PBEsol gives NaCl-type scandium monoarsenide a volume of 19.9 Å³ per atom. Experimentally, ScAs (Fm-3m) has a volume of 20.39 Å³/atom (diffraction).